{"formula": "Pb2HfTiO6", "sg": "P4mm", "xc": "GGA-PBEsol", "remark": "without LO-TO splitting", "highest zone-center phonon [cm⁻¹]": 777}
{"formula": "Ba₂ZrPbO₆ (barium zirconium lead oxide)", "sg": "P4/mmm", "case": "+2.4% biaxial strain in the (001) plane", "xc": "GGA-PBEsol", "electron effective mass [electron masses]": 0.20}
{"formula": "Sr₂TiGeO₆", "sg": "Fm-3m", "xc": "PBEsol+U", "remark": "doubtful", "electron effective mass [electron masses]": 1.55}
{"formula": "ordered NiGe₀.₂₅Si₀.₇₅", "sg": "R3", "xc": "r²SCAN", "remark": "doubtful: it includes the strain energy of another functional's geometry", "formation energy [eV per atom]": -0.28}
{"formula": "WMoO6", "sg": "P4cc", "case": "+1% biaxial strain in the (001) plane", "xc": "GGA-PBEsol", "remark": "doubtful", "hole mass (harmonic mean over directions) [m_e]": 5.239}
{"formula": "Ru₂Ni₃Si₁₀ (ruthenium nickel silicide)", "sg": "I4/mmm", "xc": "PET-OMat-S (machine-learned potential)", "remark": "without LO-TO splitting", "highest zone-center phonon [cm⁻¹]": 380}
{"formula": "CsCl-type LiPd", "sg": "Pm-3m", "xc": "GGA-PBEsol", "formation energy [eV per atom]": -0.36}
{"formula": "rutile germanium oxide", "case": "+0.5% biaxial strain in the (001) plane", "xc": "GGA-PBEsol", "hole mass (harmonic mean over directions) [m_e]": 1.276, "energy relative to the unstrained cell [meV/atom]": 0.401, "mean in-plane stress, positive in tension [GPa]": 1.752}
{"formula": "rutile TiO2", "sg": "P42/mnm", "xc": "DFT-LDA", "shear modulus (Hill average) [GPa]": 115.3, "Young's modulus (Hill average) [GPa]": 299.3, "energy relative to the C2/m structure [meV/atom]": 4.11, "expt.": "shear modulus = 115 GPa (rutile), Young's modulus = 283 GPa (rutile, ceramic)"}
{"formula": "HfTi3Se8", "sg": "I-42m", "xc": "GGA-PBEsol", "density [g/cm³]": 6.138, "mean distance to the nearest neighbour [Å]": 2.504, "lattice constant a [Å]": 6.288, "lattice constant c [Å]": 13.05, "mean distance from the Ti site to its first shell of neighbours [Å]": 2.718}
{"formula": "TaV₃O₈ (tantalum vanadium oxide)", "sg": "Amm2", "xc": "DFT-LDA", "remark": "doubtful: it includes the strain energy of another functional's geometry", "formation energy [eV per atom]": -2.66}
{"formula": "ordered NiGe₀.₆₂₅Si₀.₃₇₅", "sg": "Pm", "xc": "GGA-PBEsol", "density of states within about 0.4 eV of the Fermi level [states/eV per atom]": 0.311}
{"formula": "BFN", "sg": "P4/mmm", "case": "+0.8% biaxial strain in the (110) plane", "xc": "LAK", "theoretical band gap [eV]": 0.00}
{"formula": "Cu₂AlGaO₄ (copper aluminum gallium oxide)", "sg": "P-3m1", "xc": "GGA-PBE", "remark": "without LO-TO splitting", "highest zone-center phonon [cm⁻¹]": 752}
{"formula": "SnCuO₂ (tin copper oxide)", "sg": "P4mm", "xc": "PBE+D3(BJ)", "density of states within about 0.2 eV of the Fermi level [states/eV per atom]": 0.443, "mean Fermi velocity [10⁵ m/s]": 3.219}
{"formula": "AuBi₄ intermetallic", "sg": "Ccce", "xc": "PET-MAD-S 1.6 (machine-learned potential)", "formation energy [eV per atom]": 0.08}
{"formula": "Bi₂Sb₄Se₆Te₃", "case": "freestanding sheet, -1.2% biaxial strain in its plane", "xc": "GLLB-SC", "hole mass (harmonic mean over directions) [m_e]": 1.680}
{"formula": "zinc-blende boron nitride", "case": "-1% biaxial strain in the (001) plane", "xc": "mBJ", "theoretical band gap [eV]": 5.68, "expt.": "unstrained BN (zincblende, F-43m): band gap = 6.4 eV (300 K)"}
{"formula": "NbSeTe", "case": "freestanding sheet, on the lattice of ReSeTe", "xc": "GGA-PBEsol", "work function [eV]": 4.92}
{"formula": "CuScO2", "sg": "P-6m2", "xc": "GGA-PBE", "formation energy [eV per atom]": -2.00}
{"formula": "C11b niobium disilicide", "sg": "I4/mmm", "xc": "MACE-MPA-0 (machine-learned potential)", "volume [Å³ per atom]": 14.7, "expt.": "NbSi2 (P6222): volume = 14.60 Å³/atom (diffraction)"}
{"formula": "Mn2IrCo", "sg": "C2/m", "case": "at 7.5 GPa", "xc": "GGA-PBEsol", "remark": "not the ground state; doubtful", "mean distance to the nearest neighbour [Å]": 2.428}
{"formula": "ZnGeBr5Cl", "case": "sheet", "xc": "PBE+D3", "theoretical band gap [eV]": 1.67}
{"formula": "TiMoN₂ (titanium molybdenum nitride)", "sg": "P-3m1", "case": "on the lattice of WMoN2", "xc": "PW91", "density of states within about 0.2 eV of the Fermi level [states/eV per atom]": 0.258, "mean Fermi velocity [10⁵ m/s]": 3.629}
{"formula": "Sc₂InGaN₄ (scandium indium gallium nitride)", "sg": "P2/m", "xc": "GGA-PBEsol", "density [g/cm³]": 6.178, "mean distance to the nearest neighbour [Å]": 2.209, "lattice constant a [Å]": 5.373, "lattice constant b [Å]": 3.187, "lattice constant c [Å]": 5.514, "β of the conventional cell [°]": 109.8}
{"formula": "LaCo₇O₁₂ (lanthanum cobalt oxide)", "sg": "Im-3", "xc": "r²SCAN", "magnetic moment [μB per atom]": 0.10}
{"formula": "thortveitite (scandium pyrosilicate)", "sg": "C2/m", "case": "-3% biaxial strain in the (001) plane", "xc": "rigid-ion Morse (force field)", "energy relative to the unstrained cell [meV/atom]": 16.77, "mean in-plane stress, positive in tension [GPa]": -8.024}
{"formula": "Ta₃AlC₂ MAX phase", "xc": "PET-OMat-S (machine-learned potential)", "volume [Å³ per atom]": 13.4, "expt.": "volume = 13.18 Å³/atom (293 K, diffraction)"}
{"formula": "Ga₃AlN₂As₂", "sg": "Cm", "xc": "GGA-PBE", "formation energy [eV per atom]": -0.19}
{"formula": "TaNb₃V₂C₃ (tantalum niobium vanadium carbide)", "sg": "Cm", "xc": "GGA-PBEsol", "volume [Å³ per atom]": 12.7}
{"formula": "CSi₉", "sg": "R3m", "xc": "WC", "theoretical band gap [eV]": 0.00}
{"formula": "MnFeAs (manganese iron arsenide)", "sg": "P4/nmm", "xc": "DFT-LDA", "density of states within about 0.4 eV of the Fermi level [states/eV per atom]": 0.899, "largest spin moment on one atom [μB]": 2.826, "expt.": "ordered moment = 3.6 μB (Cu2Sb type, for Mn, M(II) site, mainly Mn)"}